According to GGA-PBEsol, tetragonal RuCoSi2 in P4/mmm, No. 123 has a volume of 11.4 Å³/atom.

As measured, CaSiO3 (P-1) has a volume of 12.56 Å³/atom (diffraction). According to SevenNet-l3i5 (machine-learned potential), rhombohedral monocalcium silicate in R-3c, No. 167 has a volume of 14.3 Å³/atom.

Measurements on Cs2GeCl6 (Fm-3m) find a volume of 29.56 Å³/atom (diffraction). At the PET-OMAD-S (machine-learned potential) level, cubic caesium hexachlorogermanate in Fm-3m, No. 225 shows a volume of 29.6 Å³/atom.

At the GGA-PBEsol level, orthorhombic Rh2CuAl in Pmm2, No. 25 shows a volume of 13.1 Å³/atom.

Experiment gives unstrained NiS (P63/mmc) a volume of 13.60 Å³/atom (diffraction). According to LDA, α-nickel sulphide in P63/mmc, No. 194 (ε_[1-100] = -1.6%, uniaxial) has a volume of 12.4 Å³/atom.

Experimentally, unstrained CoSi2 (Fm-3m) has a volume of 12.87 Å³/atom (diffraction). At the r²SCAN level, fluorite-type cobalt disilicide in Fm-3m, No. 225 (ε_[110] = -1%, uniaxial) shows a volume of 12.5 Å³/atom.

At the r2SCAN+D4 level, rhombohedral zinc silicon nitride in R3m, No. 160 shows a volume of 10.4 Å³/atom.

In the lab, unstrained BP (F-43m) shows a volume of 11.77 Å³/atom (diffraction). At the GGA-PBEsol level, wurtzite BP in P63mc (+2% uniaxial strain along [0001]) shows a volume of 11.8 Å³/atom.

As measured, AlCu (C2/m) has a volume of 14.03 Å³/atom (diffraction). At the GGA-PBEsol level, rhombohedral AlCu in R-3m, No. 166 shows a volume of 13.3 Å³/atom.

At the LDA level, cubic SrSn3Te4 in Pm-3m, No. 221 shows a volume of 31.5 Å³/atom.

At the PET-MAD-S 1.6 (machine-learned potential) level, rhombohedral GaAl3N4 in R-3m, No. 166 shows a volume of 8.5 Å³/atom.

According to PBEsol+D3(BJ), tetragonal GaAlSb2 in P-4m2, No. 115 (ε_biax = +2.4% in the (001) plane) has a volume of 28.7 Å³/atom.

According to LDA, tetragonal CsRbF2 in P4/mmm, No. 123 has a volume of 22.6 Å³/atom.

In the lab, ScNi (Pm-3m) shows a volume of 15.94 Å³/atom (diffraction). According to r2SCAN+rVV10, ScNi in Pm-3m has a volume of 15.5 Å³/atom.

Experimentally, unstrained BAs (F-43m) has a volume of 13.63 Å³/atom (diffraction). According to GGA-PBEsol, cubic BAs in F-43m (-0.75% uniaxial strain along [110]) has a volume of 13.6 Å³/atom.

According to GGA-PBEsol, cubic TaPt2Ga in Fm-3m, No. 225 has a volume of 15.8 Å³/atom.

At the PET-OMAD-S (machine-learned potential) level, cubic lithium magnesium nitride in F-43m, No. 216 shows a volume of 10.2 Å³/atom.

Measurements on TiIr3 (Pm-3m) find a volume of 14.21 Å³/atom (diffraction). According to GGA-PBEsol, tetragonal TiIr3 in I4/mmm, No. 139 has a volume of 14.2 Å³/atom.

In experiments on Hf2Cu (I4/mmm), the volume is 18.64 Å³/atom (diffraction). According to PET-OMAD-S (machine-learned potential), MoSi2-type Hf2Cu in I4/mmm, No. 139 has a volume of 18.2 Å³/atom.

At the GGA-PBEsol level, NaInO2 in R-3m (+1% uniaxial strain along [0001]) shows a volume of 12.5 Å³/atom.

Measurements on Ti3Al (P63/mmc) find a volume of 16.72 Å³/atom (300 K, diffraction). According to GGA-PBEsol, D019 trititanium aluminide has a volume of 16.1 Å³/atom.

Experiment gives NiAl (Pm-3m) a volume of 11.96 Å³/atom (diffraction). According to LDA, B2 nickel monoaluminide in Pm-3m, No. 221 has a volume of 11.4 Å³/atom.

In experiments on unstrained YS (Fm-3m), the volume is 20.65 Å³/atom (diffraction). According to r²SCAN, rock-salt yttrium monosulphide (ε_[110] = +1%, uniaxial) has a volume of 21.2 Å³/atom.

In the lab, ZnTe (F-43m) shows a volume of 28.08 Å³/atom (diffraction). According to GGA-PBE, ZnTe in F-43m has a volume of 29.3 Å³/atom.